DFT results

Crystal & Symmetry & System & Functional & Remark & Calculated minimum direct band gap [eV] & experiment \\
\hline
vacancy-ordered double perovskite cesium tellurium chloride & Fm-3m & (001) in-plane biaxial strain of +2%, no out-of-plane cell relaxation & HSE06@PBE & - & 3.698 & - \\
indium gallium aluminum arsenide InGaAlAs3 & P3m1 & - & DFT (PBE) & - & 0.205 & - \\
hafnium titanate & Pmmm & +4.5% shear deformation between [100] and [001] & r2SCAN meta-GGA & - & 2.298 & - \\
Y2ScIn3N6 & C2 & +2.4% uniaxial strain along [001] & GW (G0W0@PBE) & - & 1.700 & - \\
magnesium silicon nitride & R-3m & - & r2SCAN meta-GGA & - & 5.702 & MgSiN2 (Pna21): smallest direct gap 6.35 eV (film, optical transmittance) \\
SbNbO4 & Pna21 & +1% biaxial strain in the (001) plane & HSE06@PBE & - & 4.158 & unstrained SbNbO4 (Pna21): band gap 3.1 eV (powder) \\
Al8AsP3Sb4 & R3m & - & PBE0@PBE & - & 1.718 & - \\
Al4As3Sb & R3m & at a pressure of 2 GPa & r²SCANh & - & 1.689 & - \\
tungsten molybdenum telluride WMoTe4 & Pmma & - & HSE06@PBE & - & 1.256 & - \\
SnSiO4 & R-3m & - & AM05 & - & 1.667 & - \\
GaAl2B3As6 & P3m1 & - & r2SCAN meta-GGA & - & 0.429 & - \\
W3MoSe6Te2 & Pmm2 & +3.6% shear strain between [010] and [001] & DFT-LDA & - & 0.900 & - \\
molybdenum trioxide & - & 2D slab & r²SCAN+rVV10 & - & 3.122 & - \\
GaAlAs2 & P3m1 & -0.8% biaxial strain in the (0001) plane & mBJ & - & 1.661 & - \\
InOCl & - & sheet, -1.2% biaxial strain in its plane & HSE06 hybrid DFT & - & 4.290 & - \\
hafnium zirconium titanium oxide HfZrTi2O8 & Pm & - & PBE0 & - & 5.378 & - \\
cadmium chloride & P-4m2 & - & HSEsol & - & 4.201 & CdCl2 (R-3m): band gap 6.4 eV (single crystal, near-normal-incidence reflectance) \\
ScTaO4 & I-4m2 & - & DFT (PBEsol) & - & 2.962 & - \\
GeSn3O8 & P2/m & - & PBEsol+U & - & 0.821 & - \\
barium aluminum zirconium selenide BaAl2ZrSe6 & I-42m & - & HSE06 hybrid DFT & - & 0.220 & - \\
HgO & P3221 & +1.5% biaxial strain in the (0001) plane, other dimensions held & GW (G0W0@PBE) & - & 2.336 & - \\
PdCdP4 & Pc & on the lattice of PdZnP4 & DFT (PBE) & - & 0.654 & - \\
cesium aluminum vanadium phosphide Cs4AlVP4 & I222 & - & DFT (PBE) & doubtful: the gap is so narrow that the bands may be crossed or inverted & 0.173 & - \\
Cd8S7Se & P3m1 & - & DFT-LDA & - & 0.610 & - \\
2H-tungsten diselenide & P63/mmc & - & GW (G0W0@PBE) & - & 1.997 & smallest direct gap 1.71 eV (2H, 77 K, A exciton transition energy, exciton binding not added) \\
cadmium sulfide & P63mc & initial structure: P63mc & HSE06@PBE & - & 2.013 & CdS (zincblende, F-43m): band gap 2.4 eV (300 K, direct) \\
Ba2STe & R-3m & -1.5% biaxial strain parallel to (0001) & HSE06@PBE & - & 2.585 & - \\
Sr3AsSb & Pm-3m & lattice parameters set to Ca3AsSb values & vdW-DF-C09 & - & 0.248 & - \\
copper gallium scandium oxide Cu2GaScO4 & P-3m1 & - & HSE06+D3(BJ)-ATM & - & 3.635 & - \\
alpha-SnO & P4/nmm & +3% biaxial strain in the (001) plane & DFT-LDA & - & 1.842 & unstrained SnO (P4/nmm): smallest direct gap 2.5 eV \\
In3P2As & P3m1 & - & HSE06 hybrid DFT & - & 0.831 & - \\
Mg2SSe & P-4m2 & ε = +1.6% along [001], all other strain components zero & GW (G0W0@PBE) & - & 4.186 & - \\